Crystal  Symmetry  System  experiment  Functional  Remark  Result
fluorite-type LuH2  Fm-3m  (111) surface, 11.6 Å film  -  PBE+D3  doubtful: it includes the strain energy of another functional's geometry  surface energy per unit area 1.24 J/m^2
(110)-oriented gallium antimonide-I surface  -  8.8 Å thick  ionisation energy 4.76 eV (single crystal, (110) face, photoelectric threshold)  DFT (PBE)  -  IP 4.53 eV
(10-10)-oriented hexagonal HfNi2Sb surface  No. 194  7.3 Å thick  -  DFT (PBE)  -  density of states within about 0.2 eV of the Fermi energy 0.594 states/eV per atom
InTe  Fm-3m  (001) surface, 18.9 Å film  -  revPBE  -  WF 4.33 eV
PbBi  -  film with its surfaces parallel to the (110) planes, roughly 12 Å in thickness, a {100} face of the cubic parent, outermost lead substituted with gallium  -  DFT (PBEsol)  -  WF 4.05 eV
HfSn2Te3S2Se  -  two-dimensional structure  -  DFT (PBE)  doubtful: it includes the strain energy of another functional's geometry  heat of formation -0.52 eV atom⁻¹
rhombohedral ordered Sn1.5Ge1.5N4  No. 146  neutral interstitial O, supercell of 28 atoms  -  DFT (PBEsol)  -  maximum host-atom displacement 0.577 Å
(110)-oriented CuAu-type NiPt surface  -  15.4 Å thick  -  DFT (PBE)  -  magnetic moment per atom 0.55 Bohr magnetons per atom
monoclinic VWSi4  No. 12  -  -  DFT (PBE)  -  lattice parameter a 8.473 Å; unit-cell parameter b 3.198 Å; cell length c 6.369 Å; density 7.209 g/cm3; average nearest-neighbor distance ⟨dNN⟩ 2.582 Å; β (conventional cell) 112.1 deg
orthorhombic ordered Si0.5Ge0.5  No. 45  Al substituting for Ge, 1 in every 16 substituted  -  r2SCAN meta-GGA  doubtful: it includes the strain energy of another functional's geometry  substitution energy 0.19 eV
tetragonal ordered InAs0.25P0.5Sb0.25  No. 111  -  -  DFT-LDA  -  polycrystalline longitudinal elastic wave velocity vl 4.240 km s⁻¹; speed of sound (shear waves, polycrystal) 2.261 km s⁻¹; θD^el 248.6 K
Sr2PbO4-type cadmium stannate  -  -  a = 5.546, b = 9.888, c = 3.193 Å (diffraction, on the paper's own axes)  DFT (PBE)  -  lattice parameter a 5.661 Å; unit-cell parameter b 10.13 Å; cell length c 3.248 Å; density 7.265 g/cm3; average nearest-neighbor distance ⟨dNN⟩ 2.162 Å; average bond length from Sn to its 6 closest atoms 2.120 Å
CoPtNi  P4/nmm  (100) surface, 6.6 Å film  -  DFT (PBEsol)  -  WF 4.76 eV
(11-20)-oriented trigonal ordered Ga0.75Al0.25As surface  No. 156  8.0 Å thick  -  DFT-LDA  -  IP 5.40 eV
trigonal InGaNAs  No. 156  Si substituting for In, 1 in every 9 substituted  -  DFT (PBE)  -  lattice parameter a 3.736 Å; cell length c 6.476 Å; mean dopant–nearest-neighbour distance 1.778 Å; atomic volume change ΔΩ/Ω0 -0.804 %
monoclinic TiPt2S2Se4  No. 8  -  -  r2SCAN+D3(BJ)  -  mean interlayer spacing ⟨d⟩ 5.751 Å
hexagonal YH3O3  No. 176  -  -  B3LYP  -  calculated VBM–CBM gap 6.07 eV
WGeSi  I4mm  (110) surface, 11.6 Å film  -  DFT (PBE)  -  surface energy per unit area 1.96 J/m^2
rhombohedral lithium aluminum hexahydride  No. 148  Hg substituting for Al (site 2 of 2), 1 in every 4 substituted  -  DFT (PBEsol)  doubtful: the moment doesn't fit the electron count, so bands are partly filled on this k-mesh  cell spin magnetic moment 0.852 μ_B; max. atomic spin moment ms 0.100 μ_B
(10-10)-oriented hexagonal NbSiC2 surface  No. 186  13.7 Å thick  -  r2SCAN meta-GGA  -  density of states within about 0.2 eV of the Fermi energy 0.319 states/eV per atom
(11-20)-oriented hexagonal VMoN2 surface  No. 194  4.2 Å thick  -  DFT-LDA  -  average nearest-neighbor distance ⟨dNN⟩ 1.968 Å; geometric slab thickness excluding atomic radii 2.628 Å; shortest nearest-neighbor distance 1.935 Å
HfTi2N3  P-3m1  -  -  r2SCAN meta-GGA  -  density of states within about 0.4 eV of the Fermi energy 0.350 states/eV per atom
ordered PbGeS0.5SeTe0.5  -  two-dimensional structure  -  r2SCAN meta-GGA  doubtful  EA 3.10 eV
(110)-oriented cubic VCoSi surface  No. 216  9.5 Å thick  -  r2SCAN meta-GGA  -  IP 4.45 eV